DFT results

compound & space group & system & method & result & experiment \\
\hline
Re3S4Te4W & R3m, no. 160 & - & r2SCAN & density 8.742 g/cm3; nearest-neighbor distance averaged over all atoms 2.495 Å; lattice constant a 7.155 Å; c-axis lattice parameter 17.75 Å; W-site bond length averaged over the 3 nearest neighbours 2.338 Å & - \\
zinc-blende CdS & F-43m & -1.5% uniaxial strain along [001] & PBEsol & density 4.847 g/cm3; nearest-neighbor distance averaged over all atoms 2.524 Å; shortest bond length from Cd to its first coordination sphere 2.524 Å; maximum distance from Cd to its first-shell neighbors 2.524 Å; avg. transverse strain εT 0.642 % & unstrained CdS (cubic, F-43m): density = 4.82 g/cm³ \\
Cs2S3 & Cmc21, no. 36 & - & PBEsol & density 3.629 g/cm3; nearest-neighbor distance averaged over all atoms 2.603 Å; lattice constant a 7.568 Å; cell length b 11.00 Å; c-axis lattice parameter 7.959 Å; first-shell ⟨d⟩ at the S site 2.083 Å & density = 3.47 g/cm³, a = 7.712, b = 10.939, c = 8.111 Å (diffraction, on the paper's own axes) \\
TaV3Si3Ge & Pm & - & PBEsol & density 7.338 g/cm3; nearest-neighbor distance averaged over all atoms 2.524 Å; lattice constant a 4.691 Å; cell length b 3.018 Å; c-axis lattice parameter 7.842 Å; ∠(a, c) of the conventional cell 90.08 deg & - \\
Hf2S6Zr & P-3m1, no. 164 & - & PBE & density 5.857 g/cm3; nearest-neighbor distance averaged over all atoms 2.684 Å; lattice constant a 4.420 Å; c-axis lattice parameter 10.73 Å; S-site bond length averaged over the 4 nearest neighbours 2.699 Å & - \\
HfN2Nb & P-6m2, no. 187 & - & PBEsol & density 11.41 g/cm3; nearest-neighbor distance averaged over all atoms 2.209 Å; lattice constant a 3.023 Å; c-axis lattice parameter 5.505 Å; Nb-site bond length averaged over the 6 nearest neighbours 2.195 Å & - \\
bcc Fe & Im-3m & +1.5% uniaxial strain along [110] & PBEsol & density 8.369 g/cm3; nearest-neighbor distance averaged over all atoms 2.420 Å; shortest bond length from Fe to its first coordination sphere 2.420 Å; maximum distance from Fe to its first-shell neighbors 2.446 Å; avg. transverse strain εT -0.409 % & unstrained Fe (Im-3m): density = 7.8 g/cm³ (99.98% pure) \\
Nb2Se8SnW & Imm2, no. 44 & - & PBE+D3(BJ) & density 7.022 g/cm3; nearest-neighbor distance averaged over all atoms 2.586 Å; lattice constant a 3.422 Å; cell length b 24.81 Å; c-axis lattice parameter 6.241 Å; Sn-site bond length averaged over the 6 nearest neighbours 2.749 Å & - \\